First-principles data

* gadolinium tin germanide Gd₅Sn₂Ge₂ (space group Cmce, #64): PBE+U magnetization M 4.05 μB/atom
* C₅Si (space group P3m1, #156), -0.75% (0001) biaxial strain: non-SCC DFTB+LJ (tight binding) harmonic mean of the directional hole effective masses 0.545 m_e, strain energy per atom 1.561 meV atom⁻¹, half-trace of the in-plane stress tensor (compression negative) -4.369 GPa
* ZrGe2SiO8 (space group C2/m): MACE-MPA-0 (machine-learned potential) ΔEf -2.38 eV atom⁻¹
* Hf2SnSiO8 (space group I-4m2): LDA CBM effective mass 0.56 m_e
* copper zinc oxide CuZnO₂ (space group P4̄m2, #115): PBEsol elastic stiffness c12 89.74 GPa, elastic stiffness c13 140.1 GPa, elastic stiffness c33 185.8 GPa, elastic stiffness c44 47.72 GPa, highest spin magnetic moment among all atomic sites 0.460 Bohr magnetons, polycrystalline Poisson's ratio ν (Hill average) 0.407
* magnesium manganese oxide MgMnO₃ (space group I4/mcm, #140): PBE highest spin magnetic moment among all atomic sites 2.183 Bohr magnetons; vs experiment: MgMnO3 (R-3): ordered moment = 2.527 μB (for Mn, 3 K, powder neutron diffraction)
* barium bismuth niobium oxide Ba₂BiNbO₆ (space group P4/mmm, #123): MACE-MPA-0 (machine-learned potential) (remark: without LO-TO splitting) top zone-centre optical mode 672 cm^-1
* strontium manganese aluminum oxide Sr₂MnAlO₆ (space group P4/mmm, #123): SevenNet-l3i5 (machine-learned potential) average volume per atom 11.5 Å^3/atom
* BaNi2GeAs (space group Cm): WC (remark: doubtful: it includes the strain energy of another functional's geometry) total energy minus that of the C2/m configuration in which 44% of pairs are unlike -3.725 meV atom⁻¹
* CaCH2O3Cl (space group C2/m), +2% biaxial strain in the (001) plane, other dimensions held: LDA (remark: doubtful) CBM effective mass 2.61 m_e
* Ca₂SnTeO₆ (space group C2/m, #12): SevenNet-l3i5 (machine-learned potential) average volume per atom 13.7 Å^3/atom
* MgZnGe₂O₆ (space group R3, #146), constrained to the MgZnSn₂O₆ lattice: TASK calculated smallest direct gap 3.558 eV
* iron nickel boride FeNi₃B₄ (space group Pm, #6), under +1.8% shear between [010] and [001]: PBE (remark: doubtful: it includes the strain energy of another functional's geometry) strain energy per atom 1.358 meV atom⁻¹
* SiCO₄ (space group P2, #3), -1.2% (010) biaxial strain: PBEsol CBM effective mass 0.57 m_e
* body-centered cubic Sr: PET-OMAD-S (machine-learned potential) average volume per atom 51.1 Å^3/atom; vs experiment: Sr (Fm-3m): volume = 56.32 Å³/atom (diffraction)
* SiGe (space group R3m, #160), +0.5% (0001) biaxial strain: PBE strain energy per atom 0.602 meV atom⁻¹, half-trace of the in-plane stress tensor (compression negative) 0.893 GPa